{"compound": "NiPdSi2", "space_group": "Pmn21", "system": "neutral silicon on the palladium site, 32-atom cell, μ_i = μ_i(pure element)", "method": "DFT (PBEsol)", "defect formation enthalpy ΔH_f [eV]": 2.65}
{"compound": "alpha-Al2O3", "space_group": "R-3c", "method": "DFT (PBE)", "ΔH_f [eV per atom]": -2.99, "observed": "formation enthalpy -1675.7 kJ/mol, or -3.4735 eV/atom (α)"}
{"compound": "PbAu4SiP4", "space_group": "Amm2", "method": "DFT-LDA", "V/N [A^3/atom]": 19.5}
{"compound": "rutile TiO2 (101) surface", "system": "5.0-Å-thick slab", "method": "DFT-LDA", "E_vac − E_VBM [eV]": 7.29, "observed": "TiO2 (P42/mnm): ionisation energy 7.57 eV (single crystal, (001) face, UPS work function plus XPS valence-band edge)"}
{"compound": "TiZrN2 (110) surface", "space_group": "P4/mmm", "system": "6.7-Å-thick slab", "method": "r2SCAN meta-GGA", "workfunction [eV]": 2.34}
{"compound": "ZnMg2O3", "space_group": "P-1", "system": "neutral magnesium vacancy (site 1 of 2), 24-atom supercell", "method": "LAK", "net magnetic moment of the simulation cell (spin only) [μ_B]": 2, "maximum spin magnetic moment on a single atom [μ_B]": 0.295}
{"compound": "Ge2SbAlTe5", "space_group": "P3m1", "method": "r2SCAN+rVV10", "theoretical highest occupied to lowest unoccupied eigenvalue gap [eV]": 0.113}
{"compound": "PtNiSi2", "space_group": "Pmc21", "system": "(010) surface, 11.6 Å film", "method": "PET-OMat-S (machine-learned potential)", "surface energy per unit area [J m⁻²]": 1.83}
{"compound": "PtKCsCl3Br3 (11-20) surface", "space_group": "R3m", "system": "11.2-Å-thick slab", "method": "r2SCAN+D3(BJ)-ATM", "remark": "doubtful: it includes the strain energy of another functional's geometry", "surface energy per unit area [J m⁻²]": 0.16}
{"compound": "Ni3Sn", "space_group": "Pmmn", "system": "(100) surface, 8.4 Å film", "method": "DFT-LDA", "workfunction [eV]": 4.87}
{"compound": "GaSr4LiAs4", "space_group": "Cm", "method": "DFT (PBE)", "remark": "doubtful: the gap is so narrow that the bands may be crossed or inverted", "theoretical electronic band gap [eV]": 0.11}
{"compound": "Cu4SrBaB4O12", "space_group": "I422", "method": "DFT (PBEsol)", "remark": "not the ground state", "maximum spin magnetic moment on a single atom [μ_B]": 0.000}
{"compound": "AgAu2 (0001) surface", "space_group": "P-3m1", "system": "21.1-Å-thick slab", "method": "r2SCAN meta-GGA", "average nearest-neighbor distance [Å]": 2.893, "film thickness (nucleus to nucleus) [Å]": 19.19, "smallest interatomic separation [Å]": 2.893}
{"compound": "GaInN2", "space_group": "P-4m2", "system": "aluminum substitutional on gallium, sublattice concentration 1/8", "method": "DFT (PBEsol)", "a [Å]": 3.331, "c [Å]": 4.775, "average bond length at the dopant site (4 nearest neighbors) [Å]": 1.919, "ΔV/V (per-atom volumes) [%]": -0.454}
{"compound": "ZnYAsO (100) surface", "space_group": "P4/nmm", "system": "7.9-Å-thick slab", "method": "DFT (PBE)", "average nearest-neighbor distance [Å]": 2.309, "film thickness (nucleus to nucleus) [Å]": 6.137, "smallest interatomic separation [Å]": 2.101}
{"compound": "NiRuZrSi2 (100) surface", "space_group": "I-4m2", "system": "3.8-Å-thick slab", "method": "SevenNet-0 (machine-learned potential)", "surface energy per unit area [J m⁻²]": 1.71}
{"compound": "Ga4TeSSe2", "space_group": "P3m1", "system": "antimony substitutional on sulfur, sublattice concentration 1/4", "method": "r2SCAN+D3(BJ)-ATM", "remark": "doubtful: the moment doesn't fit the electron count, so bands are partly filled on this k-mesh", "net magnetic moment of the simulation cell (spin only) [μ_B]": 0.556, "maximum spin magnetic moment on a single atom [μ_B]": 0.057}
{"compound": "Au2O3", "space_group": "Fdd2", "system": "(010) surface, 12.8 Å film", "method": "DFT (PBEsol)", "electron affinity (EA) [eV]": 6.32}
{"compound": "Si2SnGeO8", "space_group": "Cmm2", "system": "neutral oxygen vacancy (next to 1 Ge, 1 Si and 1 Sn), 24-atom cell, μ_i = μ_i(pure element)", "method": "DFT (PBEsol)", "defect formation enthalpy ΔH_f [eV]": 4.52}
{"compound": "Li2CdZnP2", "space_group": "R3m", "method": "PBE0@PBE", "theoretical electronic band gap [eV]": 2.26}
{"compound": "TiSi2-type TiGe2", "method": "DFT (PBE)", "electronic density of states near the Fermi level (within about 0.2 eV) [states/eV per atom]": 0.357}
{"compound": "Sb3GaS4Te2", "system": "sheet", "method": "BLYP", "remark": "doubtful", "E_vac − E_VBM [eV]": 4.76}
{"compound": "AuAg6", "space_group": "R-3", "system": "(11-20) surface, 3.8 Å film", "method": "DFT (PBE)", "workfunction [eV]": 4.38}
{"compound": "Ti3Se4", "space_group": "P63/m", "system": "neutral Ti vacancy, 28-atom cell", "method": "GFN1-xTB (tight binding)", "remark": "doubtful: it relaxed to a cell whose proportions differ from the given one's by over 8%", "electronic density of states near the Fermi level (within about 0.4 eV) [states/eV per atom]": 2.012}